{"formula": "rhombohedral Li2Mg2NP", "sg": "#160", "xc": "SevenNet-0 (machine-learned potential)", "Voigt–Reuss–Hill shear modulus [GPa]": 46.37, "Young's modulus E in the Hill approximation [GPa]": 116.7, "C11 [GPa]": 128.1, "C12 [GPa]": 60.00, "C13 [GPa]": 47.47, "C33 [GPa]": 161.2}
{"formula": "rhombohedral In4PAsSb2", "sg": "#160", "xc": "PET-MAD-S 1.6 (machine-learned potential)", "Voigt–Reuss–Hill shear modulus [GPa]": 22.36, "Young's modulus E in the Hill approximation [GPa]": 58.37, "C11 [GPa]": 82.79, "C12 [GPa]": 33.75, "C13 [GPa]": 30.71, "C33 [GPa]": 94.56}
{"formula": "cubic GeS", "sg": "#225", "xc": "rVV10", "Voigt–Reuss–Hill shear modulus [GPa]": 45.75, "Young's modulus E in the Hill approximation [GPa]": 110.1, "energy relative to the Pnma phase [meV per atom]": 45.65, "polycrystalline Poisson's ratio ν (Hill average)": 0.203, "longitudinal wave speed c_L in a polycrystal [km s⁻¹]": 5.434, "speed of sound (shear waves, polycrystal) [km s⁻¹]": 3.315}
{"formula": "monoclinic SrMn2O4", "sg": "#15", "xc": "PBE", "Voigt–Reuss–Hill shear modulus [GPa]": 40.83, "Young's modulus E in the Hill approximation [GPa]": 108.6, "largest on-site spin moment [μ_B]": 2.949, "polycrystalline Poisson's ratio ν (Hill average)": 0.329, "longitudinal wave speed c_L in a polycrystal [km s⁻¹]": 5.733}
{"formula": "CsCl-type TiFe", "measured": "C11 = 310 GPa (B2 (CsCl type), ultrasonic resonance and velocity), C12 = 86 GPa (B2 (CsCl type), ultrasonic resonance and velocity), C44 = 74.9 GPa (B2 (CsCl type), ultrasonic resonance and velocity)", "xc": "PET-OMat-S (machine-learned potential)", "Voigt–Reuss–Hill shear modulus [GPa]": 93.75, "Young's modulus E in the Hill approximation [GPa]": 240.3, "C11 [GPa]": 347.1, "C12 [GPa]": 101.3, "C44 [GPa]": 78.12, "polycrystalline Poisson's ratio ν (Hill average)": 0.281}
{"formula": "Ge2SSe", "sg": "P4/mmm", "xc": "PBEsol", "Voigt–Reuss–Hill shear modulus [GPa]": 50.24, "Young's modulus E in the Hill approximation [GPa]": 121.3, "C11 [GPa]": 134.2, "C12 [GPa]": 67.16, "C13 [GPa]": 7.01, "C33 [GPa]": 191.5}
{"formula": "Te-I", "measured": "shear modulus = 16.7 GPa (A8), Young's modulus = 41.16 GPa (hexagonal), C11 = 32.8 GPa (trigonal, adiabatic), C12 = 9.1 GPa (single crystal), C13 = 25.7 GPa (trigonal, single crystal, 298 K), C33 = 72.2 GPa (trigonal, single crystal)", "xc": "PBEsol", "remark": "doubtful", "Voigt–Reuss–Hill shear modulus [GPa]": 23.40, "Young's modulus E in the Hill approximation [GPa]": 57.88, "C11 [GPa]": 53.85, "C12 [GPa]": 13.11, "C13 [GPa]": 33.99, "C33 [GPa]": 88.16}
{"formula": "tetragonal Sr2ZrSnO6", "sg": "#123", "xc": "PBE", "Voigt–Reuss–Hill shear modulus [GPa]": 87.83, "Young's modulus E in the Hill approximation [GPa]": 220.2, "C11 [GPa]": 263.9, "C12 [GPa]": 110.0, "C13 [GPa]": 75.76}
{"formula": "cubic BaSrZr2O6", "sg": "#225", "case": "on the lattice of BaSrTi2O6", "xc": "PBEsol", "Voigt–Reuss–Hill shear modulus [GPa]": 138.2, "Young's modulus E in the Hill approximation [GPa]": 362.2, "C11 [GPa]": 643.0, "C12 [GPa]": 157.1, "C44 [GPa]": 92.90}
{"formula": "Pd7Al2Ga2", "sg": "P-6m2", "xc": "MACE-MPA-0 (machine-learned potential)", "Voigt–Reuss–Hill shear modulus [GPa]": 16.61, "Young's modulus E in the Hill approximation [GPa]": 47.79, "C11 [GPa]": 189.0, "C12 [GPa]": 151.9, "C13 [GPa]": 75.67, "C33 [GPa]": 198.4}
{"formula": "trigonal Zn8S5Se3", "sg": "#156", "xc": "MACE-MPA-0 (machine-learned potential)", "Voigt–Reuss–Hill shear modulus [GPa]": 29.12, "Young's modulus E in the Hill approximation [GPa]": 75.78, "C11 [GPa]": 104.8, "C12 [GPa]": 48.77, "C13 [GPa]": 35.63, "C33 [GPa]": 122.6}
{"formula": "tetragonal Li2BiSbO6", "sg": "#83", "xc": "PET-OMat-S (machine-learned potential)", "Voigt–Reuss–Hill shear modulus [GPa]": 57.82, "Young's modulus E in the Hill approximation [GPa]": 148.9, "C11 [GPa]": 170.6, "C12 [GPa]": 127.6, "C13 [GPa]": 31.51, "C33 [GPa]": 333.7}
{"formula": "tetragonal Pb2SnTiO6", "sg": "#99", "xc": "PBEsol", "remark": "doubtful", "Voigt–Reuss–Hill shear modulus [GPa]": 54.21, "Young's modulus E in the Hill approximation [GPa]": 141.7, "C44 [GPa]": 39.04, "polycrystalline Poisson's ratio ν (Hill average)": 0.307, "longitudinal wave speed c_L in a polycrystal [km s⁻¹]": 4.774, "speed of sound (shear waves, polycrystal) [km s⁻¹]": 2.520}
{"formula": "WMoTe4", "sg": "P-6m2", "xc": "optB88-vdW", "Voigt–Reuss–Hill shear modulus [GPa]": 25.25, "Young's modulus E in the Hill approximation [GPa]": 61.57, "C11 [GPa]": 119.4, "C12 [GPa]": 30.70, "C13 [GPa]": 10.60}
{"formula": "monoclinic SrHf5", "sg": "#10", "xc": "PET-OMAD-S (machine-learned potential)", "Voigt–Reuss–Hill shear modulus [GPa]": 22.80, "Young's modulus E in the Hill approximation [GPa]": 61.11, "polycrystalline Poisson's ratio ν (Hill average)": 0.340, "longitudinal wave speed c_L in a polycrystal [km s⁻¹]": 2.879, "speed of sound (shear waves, polycrystal) [km s⁻¹]": 1.418, "Debye temperature Θ_D from the average sound velocity [K]": 164.5}
{"formula": "trigonal CdHgS2", "sg": "#156", "xc": "PET-OMat-S (machine-learned potential)", "Voigt–Reuss–Hill shear modulus [GPa]": 16.40, "Young's modulus E in the Hill approximation [GPa]": 44.47, "C11 [GPa]": 74.12, "C12 [GPa]": 43.40, "C13 [GPa]": 35.49, "C33 [GPa]": 85.22}
{"formula": "Nb8Ni2AlSi", "sg": "P422", "xc": "PET-OMat-S (machine-learned potential)", "Voigt–Reuss–Hill shear modulus [GPa]": 77.43, "Young's modulus E in the Hill approximation [GPa]": 202.6, "C11 [GPa]": 262.1, "C12 [GPa]": 137.2, "C13 [GPa]": 129.0, "C33 [GPa]": 270.5}
{"formula": "InN", "measured": "C12 = 104 GPa (298 K); InN (P63mc): C11 = 225 GPa (film, grazing-incidence inelastic x-ray scattering), C13 = 108 GPa (film, grazing-incidence inelastic x-ray scattering), C33 = 265 GPa (film, grazing-incidence inelastic x-ray scattering)", "xc": "r2SCAN", "Voigt–Reuss–Hill shear modulus [GPa]": 56.73, "Young's modulus E in the Hill approximation [GPa]": 149.4, "C11 [GPa]": 218.6, "C12 [GPa]": 105.0, "C13 [GPa]": 87.15, "C33 [GPa]": 225.3}
{"formula": "rhombohedral MgZnS2", "sg": "#160", "xc": "MACE-MPA-0 (machine-learned potential)", "Voigt–Reuss–Hill shear modulus [GPa]": 23.84, "Young's modulus E in the Hill approximation [GPa]": 63.50, "C11 [GPa]": 102.4, "C12 [GPa]": 46.75, "C13 [GPa]": 39.12, "C33 [GPa]": 112.2}
{"formula": "rock-salt TiB", "sg": "Fm-3m", "measured": "TiB (phase not stated): Young's modulus = 371 GPa (reinforcing phase in titanium alloy)", "xc": "MACE-MPA-0 (machine-learned potential)", "Voigt–Reuss–Hill shear modulus [GPa]": 100.0, "Young's modulus E in the Hill approximation [GPa]": 255.3, "C11 [GPa]": 415.5, "C12 [GPa]": 77.31, "C44 [GPa]": 69.35, "polycrystalline Poisson's ratio ν (Hill average)": 0.276}
{"formula": "rhombohedral Mg2TiHfO6", "sg": "#146", "xc": "MACE-MPA-0 (machine-learned potential)", "Voigt–Reuss–Hill shear modulus [GPa]": 78.81, "Young's modulus E in the Hill approximation [GPa]": 201.3, "C11 [GPa]": 294.6, "C12 [GPa]": 122.0, "C13 [GPa]": 75.38, "C33 [GPa]": 237.5}
{"formula": "rhombohedral NaH6SeO6F", "sg": "#146", "xc": "SevenNet-0 (machine-learned potential)", "Voigt–Reuss–Hill shear modulus [GPa]": 16.56, "Young's modulus E in the Hill approximation [GPa]": 42.92, "C11 [GPa]": 56.80, "C12 [GPa]": 18.64, "C13 [GPa]": 26.26, "C33 [GPa]": 60.64}
{"formula": "orthorhombic Hg4SSe2Te", "sg": "#38", "xc": "LDA", "remark": "doubtful", "Voigt–Reuss–Hill shear modulus [GPa]": 14.54, "Young's modulus E in the Hill approximation [GPa]": 40.12, "polycrystalline Poisson's ratio ν (Hill average)": 0.379, "longitudinal wave speed c_L in a polycrystal [km s⁻¹]": 3.036, "speed of sound (shear waves, polycrystal) [km s⁻¹]": 1.338, "Debye temperature Θ_D from the average sound velocity [K]": 147.0}
{"formula": "Ba2GdSbO6", "sg": "Fm-3m", "xc": "PBE", "Voigt–Reuss–Hill shear modulus [GPa]": 72.82, "Young's modulus E in the Hill approximation [GPa]": 183.3, "C11 [GPa]": 248.2, "C12 [GPa]": 65.86, "C44 [GPa]": 62.62, "largest on-site spin moment [μ_B]": 6.755}